Simulation summary

barium technetium phosphide BaTcP (P4/nmm) by r2SCAN meta-GGA => cell volume per atom 27.8 Å³/atom
Mn-Ir compound MnIr2 (P4/mmm) by r2SCAN meta-GGA => cell volume per atom 13.8 Å³/atom
Ni-Pt compound NiPt3 (C2/m) by DFT (PBEsol) => magnetization M 0.31 μB per atom
thallium manganese selenide Tl2MnSe4 (I-4) by r2SCAN meta-GGA => cell volume per atom 29.2 Å³/atom
trinickel diborate kotoite by r²SCAN+U => cell volume per atom 9.1 Å³/atom [measured: volume = 9.07 Å³/atom (diffraction)]
Ba2Mo5O10 (P-1) by r²SCAN+U => theoretical density 5.65 g/cc, E_compound − E_competing phases 63 meV/atom
Hf-Ta-W-Cu compound HfTa7WCu (P4/nmm) by r2SCAN meta-GGA => cell volume per atom 17.5 Å³/atom
La2AsTe (I41/amd) by r2SCAN meta-GGA => cell volume per atom 32.0 Å³/atom
potassium sodium iridium oxide K2Na4Ir2O7 (C2/m) by r2SCAN meta-GGA => maximum local magnetic moment 1.03 Bohr magnetons, magnetization 0.00 T, ferromagnetic stabilization energy relative to the lowest competing magnetic order -157.5 meV per magnetic atom
cesium rhodium tin oxide Cs2Rh2Sn3O10 (C2/m) by r2SCAN meta-GGA => magnetization M 0.00 μB per atom
AgMgGaTe3 (Cm) by HSE06 hybrid DFT => calculated bandgap 1.02 eV
NaAgLuF5 (Pm) by r2SCAN meta-GGA => magnetization M 0.00 μB per atom